DFT results

When Cu2Ni (0 0 1) (I4/mmm) (thickness t = 15.8 Å) is calculated with SevenNet-l3i5 (machine-learned potential), the surface energy is 1.47 J/m².
We ran MACE-MPA-0 (machine-learned potential) on Cu2Ni2Co (1 1 0) (I4/mmm) (thickness t = 3.5 Å) and found that its surface energy is 1.99 J/m².
We ran optB88-vdW on GaNaSe2 (1 0 1) (I4/mcm) (thickness t = 4.9 Å) and found that its electron affinity is 2.36 eV.
When hexagonal niobium diboride (11-20) (thickness t = 10.8 Å) is calculated with WC (remark: doubtful), the density of states within about 0.2 eV of the Fermi level is 0.331 states/eV per atom.
We ran PBE+D3(BJ) on a sheet of zirconium nitride chloride (R-3m) (N = 3 layers) and found that its mean electron effective mass is 0.57 electron masses.
When a sheet of BiSbSeTe2 (R3m) (N = 3 layers) is calculated with HSE06@PBE (remark: doubtful), the ionization potential is 4.79 eV.
When Hf5CN4 (R-3m) is calculated with DFT (LDA) (remark: doubtful), the density of states within about 0.4 eV of the Fermi level is 0.255 states/eV per atom.
We ran MACE-MPA-0 (machine-learned potential) on V2Nb4C3 (C2/m) and found that its volume is 13.2 Å³ per atom.
We ran DFT (PBE) on α-tin and found that its density of states within about 0.4 eV of the Fermi level is 0.099 states/eV per atom.
We ran r2SCAN+D3(BJ) on Nb-site Sn in NbHf5C6 (P-3m1) (1 out of 4) and found that its density of states within about 0.4 eV of the Fermi level is 0.164 states/eV per atom.
When Al2Fe3Mo3C2 (P-4m2) is calculated with DFT (r2SCAN) (remark: doubtful: it includes the strain energy of another functional's geometry), the formation energy is 0.04 eV per atom.
When O-site N (site 1 of 2) in ordered Ge0.5Si0.5O2 (C2221) (1 out of 16) is calculated with DFT (LDA) (remark: doubtful: it includes the strain energy of another functional's geometry), the substitution energy is 5.24 eV.
When NiFeB2 (0 1 0) (Amm2) (thickness t = 7.1 Å) is calculated with DFT (PBEsol), the density of states within about 0.2 eV of the Fermi level is 0.590 states/eV per atom, the spin polarisation near the Fermi level is -23.28 % and the largest spin moment on one atom is 1.763 μB.
We ran DFT (PBEsol) on O-site N in titanium dioxide-II (1 out of 16) and found that its lattice constant a is 4.546 Å, its lattice constant b is 5.513 Å, its lattice constant c is 4.901 Å, its mean distance from the doped site to its 3 nearest neighbours is 2.001 Å and its change in volume per atom is 0.964 %.
Measurements on SiO2 (phase not stated) find a mean surface energy of 0.287 J/m². When silica (1 1 0) (I-4) (thickness t = 6.3 Å) is calculated with MACE-MPA-0 (machine-learned potential) (remark: doubtful), the surface energy is 1.59 J/m².
When Si-site Ge in ThSiS (I4/mmm) (1 out of 10) is calculated with DFT (r2SCAN), the substitution energy is -0.26 eV.
We ran PET-OMat-S (machine-learned potential) on PbInLa12Mg2 (P1) and found that its shear modulus (Hill average) is 13.75 GPa, its Young's modulus (Hill average) is 35.96 GPa, its highest zone-centre vibration of the computed cell is 187.1 cm⁻¹ and its energy of mixing from MgLa6In and MgLa6Pb in the Cm structure is -0.398 meV/atom.
When AgSrAs (11-20) (P63/mmc) (thickness t = 6.7 Å) is calculated with DFT (LDA), the surface energy is 1.08 J/m².
When Mg0.25Zn0.75O (alloy, P63mc) is measured, the band gap is 3.83 eV (film, optical absorption). We ran DFT (r2SCAN) on ordered Mg0.25Zn0.75O (0 1 0) (Cm) (thickness t = 6.5 Å) and found that its calculated smallest direct gap is 2.286 eV.
We ran BLYP on NbVC2 (10-10) (R-3m) (thickness t = 3.5 Å) (remark: doubtful: it includes the strain energy of another functional's geometry) and found that its surface energy is 2.05 J/m².
We ran DFT (PBE) on Ga3As2Bi (1 0 0) (I-4m2) (thickness t = 6.3 Å) and found that its surface energy is 0.45 J/m².
When Ga2YN3 (Cmc21) is calculated with DFT (PBEsol), the density is 5.715 g/cm³, the mean distance to the nearest neighbour is 1.995 Å, the lattice constant a is 10.25 Å, the lattice constant b is 5.874 Å, the lattice constant c is 5.221 Å and the mean distance from Ga to its 4 nearest neighbours is 1.951 Å.
We ran DFT (r2SCAN) on AlIn2AsSb2 (0 1 0) (Imm2) (thickness t = 13.2 Å) and found that its mean distance to the nearest neighbour is 2.636 Å, its distance between the film's outermost nuclei is 11.50 Å and its shortest distance between two atoms is 2.562 Å.
In experiments on bulk GaAs0.6P0.4 (alloy, F-43m), the band gap is 1.91 eV (300 K). We ran DFT (PBEsol) on the (100) surface of Ga5P2As3 (Imm2) (3.9 Å film) (remark: doubtful: the k-points may have missed a band edge, or a crossing of bands) and found that its calculated smallest direct gap is 1.639 eV.